First-principles data

NaNiGaF6 (sodium nickel gallium fluoride) (#149) by r²SCAN+U -> heat of formation -2.8 eV per atom
ClF2 (#2) by diffusion Monte Carlo on cohesion (with LDA's fixed nodes, against r²SCAN+rVV10) -> DMC correction to the cohesive energy -0.27 eV per atom
CeRh2Si2 (cerium rhodium silicide) (#139) by DFT (PBE) -> highest magnetic moment on any atom 0.52 μ_B, net magnetization 0.08 T, Fermi-level spin polarization magnitude 37 %, FM stabilisation energy against the most favourable competing order 6 meV per magnetic atom; vs experiment: ordered moment 1.8 μB (for Ce)
NaVO3 (sodium vanadium oxide) (#99) by HSE06 hybrid DFT -> calculated min. direct gap 2.31 eV; vs experiment: NaVO3 (C2/c): band gap 3.1 eV (powder, 295 K, diffuse reflectance)
Na2BeSiO4 (#20) by r2SCAN meta-GGA -> heat of formation -2.7 eV per atom
Mn3Co6Ge2As (#164) by r2SCAN meta-GGA -> highest magnetic moment on any atom 3.27 μ_B, net magnetization 1.34 T, Fermi-level spin polarization magnitude 97 %, FM stabilisation energy against the most favourable competing order 108 meV per magnetic atom
intermetallic K2NaTlBi2 (#72) by r²SCAN+rVV10 -> heat of formation -0.4 eV per atom
Pb2FeOsO6 (lead iron osmium oxide) (#2) by r²SCAN+U -> highest magnetic moment on any atom 3.95 μ_B, net magnetization 0.00 T, FM stabilisation energy against the most favourable competing order -125 meV per magnetic atom
intermetallic YFe4Al8 (#139) by DFT (PBE) -> cell volume per atom 15 Å³ per atom
RbIn2SbO6 (#12) by r2SCAN meta-GGA -> modulus of rigidity 26 GPa, Young modulus 68 GPa
GdYPb (P63/mmc) by r2SCAN meta-GGA -> highest magnetic moment on any atom 7.80 μ_B, net magnetization 1.21 T, Fermi-level spin polarization magnitude 71 %, FM stabilisation energy against the most favourable competing order 81 meV per magnetic atom
SrCo2As2 (strontium cobalt arsenide) (#139) by r2SCAN meta-GGA -> net spin moment 0.0 μ_B/atom
Rb2ZnPdF6 (rubidium zinc palladium fluoride) (#225) by r2SCAN meta-GGA -> calculated bandgap 1.6 eV
TlLuMg3S5 (R3m) by r²SCAN+rVV10 -> modulus of rigidity 23 GPa, Young modulus 60 GPa
MnSe (manganese selenide) (#223) by r2SCAN meta-GGA -> net spin moment 0.0 μ_B/atom
RbNbF6 (rubidium niobium fluoride) (#148) by HSE06 hybrid DFT -> calculated min. direct gap 7.65 eV
cubic CaZrF6 by DFT (PBE) -> cell volume per atom 20 Å³ per atom
spinel Cu2GeO4 (I41/amd) by DFT (PBEsol) -> mass density 5.74 g/cm3
TiO2(B) by r²SCANh -> calculated bandgap 4.0 eV; vs experiment: band gap 3.0 eV (TiO2 (B), n-type)
tetragonal BiOBr (#129) by optB86b-vdW -> heat of formation -1.2 eV per atom; vs experiment: formation enthalpy -297 kJ/mol
LaGdI5Br (P1) by r²SCAN+rVV10 -> calculated min. direct gap 2.70 eV
In2Ti3TeO12 (#5) by PBEsol, fully quasi-harmonic -> average linear CTE at room temperature from full quasi-harmonic PBEsol calculations 6.6 ppm/K
Na5Al4F17 (sodium aluminum fluoride) (#44) by r2SCAN meta-GGA -> cell volume per atom 12 Å³ per atom
Tl2PbGeSe4 (#121) by r²SCANh -> cell volume per atom 29 Å³ per atom
Fe2AlB2 MAB phase by r2SCAN meta-GGA -> cell volume per atom 9 Å³ per atom; vs experiment: volume 9.28 Å³/atom (diffraction)
Mn4FeGeSb2 (#20) by r2SCAN meta-GGA -> mass density 7.18 g/cm3, cohesive energy of the solid 3.32 eV per atom, density of states at the Fermi level 0.36 per eV per atom
GdV(BO3)2 (R-3), element: Li by the filling of voids (a learned potential's choice of filling) -> lithium uptake in atoms per formula unit 1
MnPtAs (manganese platinum arsenide) (#59) by r2SCAN meta-GGA -> cell volume per atom 17 Å³ per atom
NaVCl3 (sodium vanadium chloride) (#149) by r²SCAN+U -> highest magnetic moment on any atom 2.52 μ_B, net magnetization 0.00 T, FM stabilisation energy against the most favourable competing order -13.1 meV per magnetic atom
KCu4S3 (potassium copper sulfide) (#123), no spin by r2SCAN meta-GGA -> cell volume per atom 17 Å³ per atom
VO (vanadium oxide) (#221) by DFT (PBE) -> net spin moment 0.0 μ_B/atom
YS2 (yttrium sulfide) (#14) by HSE06 hybrid DFT -> calculated bandgap 1.1 eV